DFT results

| Crystal | Space group | System | Functional | Remark | Result | measured |
|---|---|---|---|---|---|---|
| orthorhombic NiWZr | #74 | ferromagnetic | DFT (r2SCAN) | - | density of states within about 0.4 eV of the Fermi energy 0.970 states/eV per atom; spin polarization ratio near the Fermi energy 0.81 %; maximum atom-resolved spin moment 0.453 Bohr magnetons | - |
| low quartz (SiO₂) | - | (0001)-plane biaxial strain: -1% | BKS (force field) | without LO-TO splitting | highest Γ-point phonon frequency 1229 1/cm | unstrained SiO2 (P3221): highest zone-centre phonon 1157 cm⁻¹ (1.5 K, infrared reflectivity fit) |
| B1 YSe | - | +2.4% (001) biaxial strain, out-of-plane dimension fixed | DFT (LDA) | without LO-TO splitting | highest Γ-point phonon frequency 223 1/cm | - |
| orthorhombic BeBrCl | #46 | -1% uniaxial strain parallel to [001] | revPBE+D3(BJ) | - | calculated lowest direct band-gap energy E_dir 6.018 eV | - |